First-principles data

Crystal & Space group & System & Functional & Mean atomic volume [Å³/atom] & observed \\
\hline
Cd3HgS6Zn2 & Cm & +2.4% uniaxial strain parallel to [100] & DFT-PBE & 24 & - \\
MoNb2W & Pmm2 & - & MACE-MPA-0 (machine-learned potential) & 17 & - \\
O4SiZr & Cmmm & - & DFT-PBE & 11 & O4SiZr (I41/amd): volume 10.86 Å³/atom (diffraction) \\
Hf3ZrO8 & I-42m & +2% uniaxial strain along [001] & PET-MAD-S 1.6 (machine-learned potential) & 11 & - \\
rutile O2V & P4_2/mnm & under biaxial strain of +1% in the (001) plane & DFT-PBEsol & 10 & unstrained O2V (P42/mnm): volume 9.77 Å³/atom (diffraction) \\
AlAsGaN & I-4m2 & - & DFT-PBE & 17 & - \\
Ba3Si8Sr & R32 & under biaxial strain of +1.6% in the (11-20) plane & PET-OMat-S (machine-learned potential) & 26 & - \\
KLiTa2O6 & R32 & - & DFT-r2SCAN & 12 & - \\
Al6O & R-3m & - & MACE-MPA-0 (machine-learned potential) & 22 & - \\
SnTe & R3m & - & r2SCAN+rVV10 & 32 & SnTe (Fm-3m): volume 31.55 Å³/atom (diffraction) \\
AgLa & Pm-3m & - & DFT-r2SCAN & 28 & volume 26.58 Å³/atom (diffraction) \\
Ga2La & P6/mmm & - & CHGNet 0.3.0 (machine-learned potential) & 24 & volume 23.71 Å³/atom (diffraction) \\
Se5Sn4Te3 & P3m1 & - & PBE+D3(BJ) & 27 & - \\
Ba3P2SeZn & P4/mmm & - & MACE-MPA-0 (machine-learned potential) & 35 & - \\
HfO8Ti3 & P2/m & - & PET-MAD-S 1.6 (machine-learned potential) & 11 & - \\
AsS9Sb2Tl9 & P3m1 & under biaxial strain of +2% in the (11-20) plane & PET-OMAD-S (machine-learned potential) & 27 & - \\
In4PAs2Sb & I-42m & - & DFT-PBE & 30 & - \\
Co2PtPd & Pmmm & - & DFT-PBE & 13 & - \\
FLi & - & under an applied pressure of 5 GPa & DFT-r2SCAN & 7 & FLi (Fm-3m) at ambient pressure: volume 8.17 Å³/atom (diffraction) \\
MgS2Sn & P4mm & under an applied pressure of 4 GPa & DFT (LDA) & 20 & - \\
GeO3Zn ilmenite & - & - & DFT-PBEsol & 10 & - \\
BaIrO4Sr & I4mm & under biaxial strain of +0.8% in the (001) plane & SevenNet-l3i5 (machine-learned potential) & 15 & - \\
Al4C2Ge & R3m & - & PET-MAD-S 1.6 (machine-learned potential) & 14 & - \\
Ag2S6TeV3 & P-62m & -1.2% uniaxial strain parallel to [1-100] & DFT-PBEsol & 17 & unstrained Ag2S6TeV3 (P-62m): volume 17.74 Å³/atom (293 K, diffraction) \\
Ta2S5 & Cmmm & - & DFT-PBEsol & 24 & - \\
Ta3CN2 & Amm2 & +1.5% biaxial strain in the (010) plane & DFT-PBE & 12 & - \\
demicheleite-(I) (BiIS) & Pnma & -1.5% uniaxial strain parallel to [100] & r2SCAN+rVV10 & 31 & unstrained BiIS (Pnma): volume 29.62 Å³/atom (diffraction) \\
HfO8Sn3 & Cmmm & - & DFT-PBE & 13 & - \\
IrMgO6Sr2 & Fm-3m & - & PET-OMat-S (machine-learned potential) & 13 & - \\
cubic GeTe & Fm-3m & - & revTPSS & 25 & volume 27.27 Å³/atom (diffraction) \\
wurtzite AlSb & - & under biaxial strain of -0.75% in the (10-10) plane & DFT (LDA) & 28 & unstrained AlSb (F-43m): volume 28.86 Å³/atom (diffraction) \\
CdMgS2 & P4/mmm & - & revPBE+D3(BJ) & 19 & - \\